Cr5Ni3 intermetallic (No. 65) by GGA-PBEsol => bulk modulus 266 GPa
thallium copper bismuth chloride TlCu2BiCl6 (No. 148) by SevenNet-0 (machine-learned potential) => bulk modulus 20 GPa
HgBeSiSe4 (No. 82) by GGA-PBEsol => bulk modulus 45 GPa
Mn3Co4Pd intermetallic (No. 115) by PET-OMat-S (machine-learned potential) => bulk modulus 151 GPa
RuNi2Cu2Al5 intermetallic (No. 99) by r2SCAN meta-GGA => bulk modulus 165 GPa
Ti4Mo3 intermetallic (No. 12) by EAM (force field) => bulk modulus 145 GPa
PdCo4 intermetallic (No. 12) by EAM (force field) => bulk modulus 174 GPa
copper hafnium titanium arsenide Cu6Hf2TiAs6 (No. 162) by PET-MAD-S 1.6 (machine-learned potential) => bulk modulus 112 GPa
Sr2CdZnO2S2 (P3m1) by HSEsol => bulk modulus 70 GPa
vanadium silicide VSi2 (No. 139), keeping the VGe2 lattice by GGA-PBEsol => bulk modulus 96 GPa [observed: unstrained VSi2 (P6222): bulk modulus = 167.2 GPa (single crystal, Hill average of measured single-crystal elastic constants)]
ZrP2O6Cl2 (No. 164) by r²SCAN+D3(BJ) => bulk modulus 50 GPa
Al3CuAs2Te2 (No. 115) by PET-OMat-S (machine-learned potential) => bulk modulus 58 GPa
Sr2GePtO6 (Fm-3m) by PET-OMAD-S (machine-learned potential) => bulk modulus 162 GPa
SrCaAs4 (C2/m) by PET-MAD-S 1.6 (machine-learned potential) => bulk modulus 52 GPa
Ni9AuPb2 intermetallic (No. 123) by SevenNet-l3i5 (machine-learned potential) => bulk modulus 154 GPa
ZrTi5Sn2O (Cm) by SevenNet-0 (machine-learned potential) => bulk modulus 116 GPa